Calculated properties

## AgCu2AsSe4 (Pmn21), on the lattice of AgCu2AsS4
HSE results
calculated band gap: 0.0 eV

## RbK2TlBr4 (rubidium potassium thallium bromide) (No. 10), at the lattice parameters of RbK2TlCl4
HSE results
calculated band gap: 4.6 eV

## Ge2Si3C3 (No. 156)
r²SCAN+SOC results
volume: 13 Å³ per atom

## HfSnS2Te2 (No. 156), uniaxial strain ∥ [11-20]: +1%
rVV10 results
remark: without LO-TO splitting
top optical phonon: 274 cm⁻¹

## dipotassium tellurate (No. 139)
HSE results
volume: 15 Å³ per atom
experiment: K2TeO4 (Pnma): volume = 18.52 Å³/atom (diffraction)

## vanadium (No. 223)
r²SCAN+SOC results
density of states within about 0.2 eV of the Fermi level: 1.111 states/eV per atom

## YZnGa3 intermetallic (No. 107)
vdW-DF3-opt1 results
volume: 18 Å³ per atom

## Ga2Al2BAs5 (No. 160)
DFT-LDA results
remark: doubtful: it includes the strain energy of another functional's geometry
energy of formation: -0.2 eV per atom

## La2Ge2Se (R-3m), +0.75% shear strain between [0001] and [11-20]
r²SCAN+SOC results
calculated band gap: 0.0 eV

## calcium titanate-type magnesium aluminum oxide, under uniaxial strain of +1% in the [001] direction, other dimensions fixed
AM05 results
calculated band gap: 5.0 eV

## Ti2S2SeTe (No. 156)
LDA (VWN) results
density of states within about 0.2 eV of the Fermi level: 0.406 states/eV per atom

## vanadium disulfide (No. 166), biaxially strained by -1.6% in the (0001) plane
TM results
density of states within about 0.2 eV of the Fermi level: 0.691 states/eV per atom
mean Fermi velocity: 3.278 10⁵ m/s